First-principles data

Co2Ni3Si10 [R-3m, #166], -0.8% equibiaxial strain in (0001) | GFN1-xTB (tight binding) | mean atomic volume 14.3 Å³ per atom
cubic PbZrO3 [Pm-3m, #221] | revPBE | mean atomic volume 15.0 Å³ per atom; vs experiment: PbZrO3 (Pbam): volume 14.25 Å³/atom (300 K, diffraction)
SbB3N4 [Pmm2, #25] | GFN1-xTB (tight binding) | mean atomic volume 13.4 Å³ per atom
Mo6NiRh [Pm-3, #200] | PBE | mean atomic volume 15.0 Å³ per atom
GeSnHf2O6 [P4/mmm], at 2 GPa | LDA | mean atomic volume 13.2 Å³ per atom
Zn2SnGeO6 [R3], +0.75% biaxial strain in the (0001) plane | rigid-ion Morse (force field) | mean atomic volume 10.3 Å³ per atom
fcc Ti | WC | mean atomic volume 16.7 Å³ per atom; vs experiment: Ti (P63/mmc): volume 17.64 Å³/atom (diffraction)
Si2CGe [P3m1, #156], +1.5% equibiaxial strain in (0001) | PET-OMAD-S (machine-learned potential) | mean atomic volume 15.2 Å³ per atom
simple cubic Ge | SCAN | mean atomic volume 19.2 Å³ per atom; vs experiment: Ge (Fd-3m): volume 22.63 Å³/atom (diffraction)
In3AlAs4 [Cm], Cm order with 46% unlike pairs | LDA | mean atomic volume 26.1 Å³ per atom
ThNi2P2 [P4/nmm, #129], +2.25% equibiaxial strain in (100) | SevenNet-l3i5 (machine-learned potential) | mean atomic volume 15.5 Å³ per atom
Sn3SSe5 [P3m1] | PET-OMat-S+D3(BJ) (machine-learned potential) | mean atomic volume 25.1 Å³ per atom
FeCl2 [Fm-3m, #225] | rev-vdW-DF2 (remark: not the ground state) | mean atomic volume 19.3 Å³ per atom; vs experiment: FeCl2 (R-3m): volume 21.91 Å³/atom (diffraction)
NbSn3S6Se2 [Cm] | MACE-MPA-0 (machine-learned potential) | mean atomic volume 24.5 Å³ per atom
GaFe3O6 [R3, #146] | SevenNet-0 (machine-learned potential) | mean atomic volume 10.5 Å³ per atom
MgCu2SnTe4 [I-4] | PBEsol | mean atomic volume 29.3 Å³ per atom
Ta2O5 [I4/mmm, #139] | MACE-MPA-0+D3(BJ) (machine-learned potential) | mean atomic volume 18.8 Å³ per atom; vs experiment: Ta2O5 (Pmmm): volume 12.73 Å³/atom (diffraction)
Sn2GeSiO8 [Cmm2, #35], +2% equibiaxial strain in (001) | rigid-ion Morse (force field) | mean atomic volume 10.7 Å³ per atom
LuS [P6_3/mmc, #194] | r2SCAN | mean atomic volume 19.7 Å³ per atom; vs experiment: LuS (Fm-3m): volume 19.21 Å³/atom (diffraction)
TiSiO4 [P-6m2, #187], +2% strain applied along the [1-100] axis | PET-OMAD-S (machine-learned potential) | mean atomic volume 20.6 Å³ per atom
ZrMn6Al3As3 [P-6m2, #187] | PET-OMat-S (machine-learned potential) | mean atomic volume 14.2 Å³ per atom
L12 Pd3Sn | revPBE | mean atomic volume 16.8 Å³ per atom; vs experiment: volume 15.61 Å³/atom (diffraction)
ZnO [Cmc2_1, #36] | PBEsol | mean atomic volume 11.7 Å³ per atom; vs experiment: ZnO (P63mc): volume 11.90 Å³/atom (293 K, diffraction)
NiCuAl6 [P-6m2, #187] | RPBE | mean atomic volume 15.7 Å³ per atom
YLuSi2O7 [C2], -1.5% biaxial strain in the (001) plane | PBE | mean atomic volume 12.8 Å³ per atom
BiCu2Sn [Pmmn, #59] | PBEsol | mean atomic volume 20.5 Å³ per atom
K2Se3 [Cmc2_1, #36] | LDA | mean atomic volume 27.3 Å³ per atom; vs experiment: volume 30.89 Å³/atom (diffraction)
K4P3I3 [Cm, #8] | PET-OMAD-S (machine-learned potential) | mean atomic volume 44.2 Å³ per atom
19H-SiC [P3m1], +2% biaxial strain in the (10-10) plane | PBE | mean atomic volume 10.9 Å³ per atom; vs experiment: unstrained SiC (P3m1): volume 10.34 Å³/atom (diffraction)
Na2TaNbO6 [R3, #146], -3% equibiaxial strain in (0001) | r2SCAN | mean atomic volume 11.5 Å³ per atom
δ′-NbN | LDA | mean atomic volume 10.3 Å³ per atom; vs experiment: volume 10.55 Å³/atom (diffraction)
gamma-TiCu [P4/nmm, #129] | PBEsol | mean atomic volume 13.8 Å³ per atom; vs experiment: volume 14.22 Å³/atom (diffraction)